Computed values

Compound & Symmetry & System & measured & Theory & Result \\
\hline
Ti₆CP₅ & P2/m, no. 10 & oxygen on the phosphorus site (O_P) (site 2 of 3), 10% O doping & - & LDA & density of states N(E) averaged over approximately E_F ± 0.4 eV 0.571 states/eV per atom \\
Na3VO4 & I-42m & (100) surface, 5.0 Å film & - & PBE & electron affinity 1.90 eV \\
Cd2PbBr6 & - & sheet & - & r2SCAN & electron affinity 3.40 eV \\
β-InGaO₃ & - & (100) slab, thickness t = 12.7 Å & bulk InGaO3 (β-Ga2O3 type, C2/m): band gap = 3.3 eV (approximate) & TPSS & calculated band gap 2.00 eV \\
Ga₃PAsSb & Imm2, no. 44 & - & - & HSE06 & calculated band gap 1.13 eV \\
MnP-type palladium monogermanide & - & - & - & PBEsol & density of states N(E) averaged over approximately E_F ± 0.2 eV 0.238 states/eV per atom \\
delafossite PdCoO₂ & R-3m, no. 166 & (11-20) slab, thickness t = 5.7 Å & bulk PdCoO2 (delafossite, R-3m): band gap = 0 eV (metallic, no gap) & PBEsol+U & calculated band gap 0.00 eV \\
Hf₂Si₃C₅ & Cm, no. 8 & - & - & WC & calculated largest E_g near the Fermi energy 0.724 eV; calculated highest occupied to lowest unoccupied eigenvalue gap 0.724 eV \\